First-principles data

formula, space group, case, experiment, theory, remark, highest phonon wavenumber at q = 0 (without LO–TO splitting) [cm⁻¹]
PbCs₂I₂At₂, I4/mmm, at a pressure of 1.5 GPa, -, r²SCAN, without LO-TO splitting, 113
Ga4NP2Bi, Pmm2, -, -, HSE06, without LO-TO splitting, 444
BiFrN₂, Fd3̄m, -, -, PBEsol, without LO-TO splitting, 754
α-vanadium(V) oxide, Pmmn, "ε_[010] = +4.5%, uniaxial", unstrained V2O5 (Pmmn): highest zone-centre phonon 992 cm⁻¹ (Raman spectroscopy), MACE-MPA-0 (machine-learned potential), doubtful: it relaxed to a cell whose proportions differ from the given one's by over 8%; without LO-TO splitting, 1010
Zn₅S₂Se₂Te, R3m, under biaxial strain of +3% in the (101̄0) plane, -, PBEsol, without LO-TO splitting, 308
Ga₂SbS₄, I4/m, under biaxial strain of +1.6% in the (001) plane, -, r²SCAN, without LO-TO splitting, 392
Rb₂SnCl₆ (rubidium hexachlorostannate), R3̄, -, "Rb2SnCl6 (Fm-3m): highest zone-centre phonon 318.2 cm⁻¹ (single crystal, 295 K, Raman)", r²SCAN, without LO-TO splitting, 308
BaLaN, P4/nmm, -, -, r²SCAN, "doubtful: differences from other cells or methods may come from unequal k-meshes, smearings or other settings; without LO-TO splitting", 369
Mg₄GeSe₅, I4/m, under biaxial strain of +1.5% in the (001) plane, -, PBEsol, without LO-TO splitting, 213
LiAlSe2O8, C2/m, -, -, SevenNet-0 (machine-learned potential), without LO-TO splitting, 926
hcp ruthenium, -, "ε_[112̄0] = -1.5%, uniaxial", -, r²SCAN, without LO-TO splitting, 256
Ni9CdIn2, P-3m1, -, -, r²SCAN, without LO-TO splitting, 261
Zr2GaSb3, P-4m2, -, -, PET-OMAD-S (machine-learned potential), without LO-TO splitting, 203
ZnIr₂V, P4/mmm, under biaxial strain of -1% in the (001) plane, -, HSE06, without LO-TO splitting, 308
GaAlZn₃CdAu₂S₈, P1, -, -, r²SCAN, without LO-TO splitting, 453
Al₃Cu₃NbTa, P4mm, -, -, HSE06, without LO-TO splitting, 344